When NaLaTi$_{2}$O$_{6}$ (P4/mmm, #123) (+1.12% shear strain between [110] and [001]) is calculated with MACE-MPA-0 (machine-learned potential), the total energy per atom referenced to zero strain is 0.405 meV per atom and the shear stress is 0.968 GPa.
When InBN2 (P3m1) is calculated with DFT (PBEsol), the hole eff. mass (directional harmonic avg.) is 0.282 m_0.
When Sc3In2N5 (I4/mmm) is calculated with SevenNet-0 (machine-learned potential), the heat of formation is -1.1 eV per atom.
We ran PET-OMat-S (machine-learned potential) on CuAuTe (Cmcm, #63) and found that its heat of formation is 0.1 eV per atom.
When rhombohedral KNbO$_{3}$ (-1% uniaxial strain along [11-20]) is calculated with HSE06@PBE, the calculated minimum vertical band gap is 4.649 eV.
When Mn$_{2}$PtNi$_{5}$ (P4/mmm, #123) (-3% uniaxial strain along [100]) is calculated with DFT (LDA), the net spin moment is 1.0 μB/atom.
We ran DFT (LDA) on FeNiB$_{2}$ (Amm2, #38) (-1.2% uniaxial strain along [010]) and found that its distance from boron to the furthest atom in its first coordination sphere is 2.104 Å and its average strain perpendicular to the loading direction is 0.404 %.
We ran HSE06@PBE on a sheet of SnZnTe$_{2}$ (+3% biaxial strain in its plane) and found that its calculated band gap is 1.5 eV.
When ZnSe (+1% biaxial strain in the (111) plane) is calculated with DFT (PBE), the total energy per atom referenced to zero strain is 1.532 meV per atom and the mean in-plane stress (negative in compression) is 1.143 GPa.
When ScTiH$_{4}$ (R$\bar{3}$m, #166) is calculated with PET-MAD-S 1.6 (machine-learned potential), the volume is 8 Å^3/atom.
We ran DFT (PBEsol) on CoZnO$_{2}$ (P3m1, #156) (spins alternating (10-10) planes) and found that its largest on-site spin moment is 2.279 Bohr magnetons and its ΔE vs. the FM-initialized calculation is -70.81 meV per Co atom.
We ran DFT (PBEsol) on Pb$_{2}$SSe (R$\bar{3}$m, #166) (+1.5% biaxial strain in the (0001) plane) and found that its volume is 27 Å^3/atom.
We ran SevenNet-0 (machine-learned potential) on Ba2NbZrO6 (P4/mmm) (-4.5% biaxial strain in the (100) plane) and found that its total energy per atom referenced to zero strain is 67.64 meV per atom and its mean in-plane stress (negative in compression) is -17.83 GPa.
We ran SCAN on TaNb$_{2}$C$_{3}$ (Immm, #71) (on the lattice of TaNb2N3) and found that its electronic DOS in a window of about ±0.2 eV centered on the Fermi energy is 0.296 states/eV per atom.
We ran DFT (PBEsol) on TiSi$_{2}$O$_{6}$ (C2, #5) (-0.8% uniaxial strain along [010]) and found that its volume is 15 Å^3/atom.
When TiTaW (Imma, #74) (-1.2% uniaxial strain along [001]) is calculated with DFT (PBEsol), the electronic DOS in a window of about ±0.2 eV centered on the Fermi energy is 0.927 states/eV per atom, the total energy per atom referenced to zero strain is 1.500 meV per atom and the applied uniaxial stress (σ > 0 for tension) is -2.315 GPa.
When Ti$_{2}$VTa$_{2}$C$_{5}$ (R$\bar{3}$m, #166) (-1.5% biaxial strain in the (0001) plane) is calculated with DFT (r2SCAN), the volume is 10 Å^3/atom.
We ran DFT (LDA) on TiTaGe$_{2}$ (Amm2, #38) and found that its heat of formation is -0.4 eV per atom.
When AuSn2Bi2 (C222) is calculated with r2SCAN+D3(BJ), the volume is 27 Å^3/atom.
When 3R-CaSi$_{2}$ (R$\bar{3}$m, #166) (+2.4% biaxial strain in the (0001) plane) is calculated with DFT (PBE), the lowest zone-center optical phonon frequency (negative if imaginary) is 161.5 1/cm.
When PbAl$_{2}$ZrO$_{6}$ (R32, #155) is calculated with rev-vdW-DF2, the hole eff. mass (directional harmonic avg.) is 1.391 m_0.
When InB$_{4}$AsSb$_{4}$ (R3m, #160) is calculated with DFT (PBE), the electronic DOS in a window of about ±0.2 eV centered on the Fermi energy is 0.235 states/eV per atom.
We ran r2SCAN+rVV10 on Ni$_{2}$AlSb (Pmn2$_{1}$, #31) (remark: doubtful: it includes the strain energy of another functional's geometry) and found that its heat of formation is -0.3 eV per atom.
When a sheet of Cr$_{3}$Se$_{4}$ is calculated with DFT (PBEsol), the lattice constant a is 3.590 Å, the average nearest-neighbor distance is 2.500 Å, the distance between the outermost atomic planes is 9.028 Å, the shortest Se–X distance (X in the first shell) is 2.436 Å and the distance from selenium to the furthest atom in its first coordination sphere is 2.674 Å.
When In$_{2}$GeSiO$_{7}$ (Cm, #8) (-1.2% biaxial strain in the (010) plane) is calculated with DFT (PBE), the electron effective mass is 0.29 m_0.
We ran DFT (PBEsol) on MgPt (P213) and found that its heat of formation is -0.7 eV per atom. In experiments on it, the formation enthalpy is -157 kJ/mol (give or take 0.022, at 298 K, by solution calorimetry).
We ran vdW-DF-C09 on Co$_{2}$PtNi (Cmmm, #65) and found that its net spin moment is 1.1 μB/atom.
When CuO (P4$_{2}$/mmc, #131) (on the lattice of AgO) is calculated with DFT (PBEsol), the electronic DOS in a window of about ±0.2 eV centered on the Fermi energy is 0.615 states/eV per atom and the mean Fermi speed is 2.799 10⁵ m/s.
We ran PBE0@PBE on NaYF$_{4}$ (R$\bar{3}$m, #166) and found that its calculated minimum vertical band gap is 10.05 eV.
We ran optB86b-vdW on Al$_{2}$PAs (P$\bar{4}$m2, #115) (+1.2% biaxial strain in the (001) plane) and found that its total energy per atom referenced to zero strain is 2.145 meV per atom and its mean in-plane stress (negative in compression) is 1.333 GPa.
We ran DFT (LDA) on α-NaS (P-62m) (+3% uniaxial strain along [11-20]) and found that its electron effective mass is 0.35 m_0.
When Mg$_{3}$SnO$_{4}$ (Cmmm, #65) is calculated with PBE+D3(BJ), the lowest zone-center optical phonon frequency (negative if imaginary) is 104.3 1/cm.